DFT results

* IrAuIn4 in R-3m: PET-MAD-S 1.6 (machine-learned potential) ΔHf -0.32 eV per atom
* wurtzite GaAs in P63mc: LDA (remark: doubtful: it includes the strain energy of another functional's geometry) ΔHf -0.31 eV per atom [lab value: GaAs (F-43m): formation enthalpy = -71 kJ/mol (298 K)]
* Zn₂Cd₃S₄Te in I4̄m2: PBEsol ΔHf -0.61 eV per atom
* TiMoN₂ in P6̄m2: PBEsol ΔHf -1.25 eV per atom
* InGaAl₂Sb₄ in Cm: r2SCAN ΔHf -0.24 eV per atom
* Ga2Al2P3Cl3 in C2: PBEsol ΔHf -0.58 eV per atom
* Hf4Zr3Al in P-6m2: PBEsol ΔHf -0.09 eV per atom
* Os4GeSn3 in R3: SCAN (remark: doubtful: it includes the strain energy of another functional's geometry) ΔHf 0.45 eV per atom
* GeBi2Te4 in R3m: vdW-DF2 (remark: doubtful: it includes the strain energy of another functional's geometry) ΔHf -0.14 eV per atom [lab value: GeBi2Te4 (R-3m): formation enthalpy = -149.8 kJ/mol, or -0.2218 eV/atom (powder, 298 K, EMF of concentration cells)]
* La₄Mn₇CoGe₄ in R3m: LDA ΔHf -0.21 eV per atom
* NbMoS2Se2 in Pm, sheet, 1 layer: PBE+D3(BJ) ΔHf -0.82 eV per atom
* In₂Ga₃AsN₄ in P1: PBE (remark: doubtful: it includes the strain energy of another functional's geometry) ΔHf -0.08 eV per atom
* ZrPtSi₂ in Pmn2₁: SevenNet-l3i5 (machine-learned potential) (remark: doubtful: it relaxed to a cell whose proportions differ from the given one's by over 8%) ΔHf -0.72 eV per atom
* CrSiS3, sheet: WC (remark: not the ground state; doubtful: it includes the strain energy of another functional's geometry) ΔHf -0.63 eV per atom
* Sn₂Ge₄TeSe₅ in P1: PBEsol ΔHf -0.27 eV per atom
* ScGeBiTe₄ in R3m, atomically thin sheet, 1 layer: MACE-MPA-0 (machine-learned potential) (remark: doubtful: it includes the strain energy of another functional's geometry) ΔHf -0.53 eV per atom
* GaAlNAs in Pmc21: PW91 (remark: doubtful: it includes the strain energy of another functional's geometry) ΔHf -0.47 eV per atom
* CdMgZn2Se4 in P-42m: PBE ΔHf -0.81 eV per atom
* La₃YAl₄O₁₂ in Im3̄m: PBEsol ΔHf -3.37 eV per atom
* PtPdSi₂ in Pmn2₁: PBE ΔHf -0.61 eV per atom
* Li₂TaNbO₆ in R3̄: WC ΔHf -2.84 eV per atom
* Ge₄S₂TeSe in Cm: rev-vdW-DF2 ΔHf -0.25 eV per atom
* Si₅C in I4̄m2: r2SCAN+rVV10 ΔHf 0.23 eV per atom
* Fe₂PCl in P4mm: rev-vdW-DF2 (remark: doubtful) ΔHf -0.13 eV per atom